As measured, SnS (Pnma) has a = 4.329 Å (orthorhombic, a, setting, XRD, on the paper's own axes). When herzenbergite (tin(II) sulfide) is calculated with OFR2, the unit cell dimension a is 11.113 Å, the unit-cell edge length b is 3.955 Å and the unit-cell parameter c is 4.389 Å.
As measured, RbBr (Fm-3m) has a volume of 40.65 Å³/atom (diffraction). When rock-salt rubidium bromide [Fm-3m] is calculated with hybrid DFT (HSE06), the mean atomic volume is 42.4 Å3/atom.
Experimentally, Cs2HgSe2 (Pbam) has a volume of 39.83 Å³/atom (100 K, diffraction). We ran HSE06+D3 on orthorhombic Cs2HgSe2 [Pbam] and found that its mean atomic volume is 38.7 Å3/atom.
When CeSn3 [Pm-3m] is calculated with HSE06+D3 (remark: in its own antiferromagnetic order), the magnetization M is 0.00 Bohr magnetons per atom.
As measured, EuIrGe3 (I4mm) has a saturation moment per atom of 1.4 μB (single crystal, in a saturating field, high-field magnetization). When EuIrGe3 [I4mm] is calculated with revPBE+D3 (remark: in its own antiferromagnetic order), the magnetization M is 0.00 Bohr magnetons per atom.
When Ag2Nb(S2)(P2S6) [Pnma] is calculated with BEEF-vdW, the ΔH_f is -0.40 eV atom⁻¹.
When monoclinic BaCuB2O5 [C2] is calculated with B3LYP, the calculated smallest direct gap is 4.12 eV.
When CsDyCdSe3 [Cmcm] is calculated with DFT-PBE, the ΔH_f is -1.38 eV atom⁻¹.